First-principles data

| Compound | Symmetry | Case | Theory | Bulk modulus [GPa] | observed |
|---|---|---|---|---|---|
| CoSbS | No. 198 | - | GGA-PBEsol | 136 | - |
| InAl2As2Sb | I-4m2 | - | GGA-PBEsol | 60 | - |
| CsCl-type LiHg | Pm-3m | - | PET-OMAD-S (machine-learned potential) | 38 | - |
| rock-salt CaSe | Fm-3m | - | DFT-LDA | 57 | bulk modulus 49 GPa (rock-salt) |
| ScGa2AlN4 | Cmmm | - | MACE-MPA-0 (machine-learned potential) | 198 | - |
| TiSiC2 | P-4m2 | - | DFT-LDA | 199 | - |
| Nb | Im-3m | at 8 GPa | PET-OMAD-S (machine-learned potential) | 176 | Nb (Im-3m) at ambient pressure: bulk modulus 175.7 GPa (isothermal, diamond anvil cell XRD) |
| NbMo | No. 221 | - | r²SCAN | 225 | - |
| AuGa$_{2}$ | No. 225 | - | PET-MAD-S 1.6 (machine-learned potential) | 88 | - |
| In$_{3}$GaSb$_{4}$ | No. 215 | - | GGA-PBEsol | 45 | - |
| SiGe | No. 164 | - | GGA-PBEsol | 81 | - |
| ScCu$_{2}$In | No. 225 | using the TiCu$_{2}$In cell parameters | GGA-PBEsol | 154 | - |
| baddeleyite-type TiO$_{2}$ | - | - | GGA-PBEsol | 198 | bulk modulus 290 GPa (powder, high-pressure X-ray diffraction) |
| WVC$_{2}$ | No. 164 | - | r²SCAN | 337 | - |
| sphalerite (ZnS) | - | - | GGA-PBEsol | 79 | bulk modulus 76.9 GPa (zincblende, experimental value quoted from literature) |
| TiTaW2 | P4mm | - | GGA-PBEsol | 220 | - |
| In$_{2}$PN | No. 115 | - | PET-OMAD-S (machine-learned potential) | 91 | - |
| BeH$_{2}$ | No. 152 | - | GGA-PBEsol | 31 | - |
| rock-salt CaS | No. 225 | - | GGA-PBE | 58 | bulk modulus 64 GPa |
| rock-salt LiF | - | - | PET-OMAD-S (machine-learned potential) | 86 | bulk modulus 66.5 GPa (powder, equation-of-state fit, energy-dispersive X-ray diffraction) |
| CaCuSe2 | P4/mmm | - | SevenNet-l3i5 (machine-learned potential) | 48 | - |
| NaLuS2 | C2/m | - | GGA-PBEsol | 52 | - |
| zinc-blende BP | F-43m | at 5 GPa | GGA-PBEsol | 188 | BP (zinc blende, F-43m) at ambient pressure: bulk modulus 173 GPa (elastic measurements) |
| CdSc2Se4 | I-4 | - | GGA-PBEsol | 22 | - |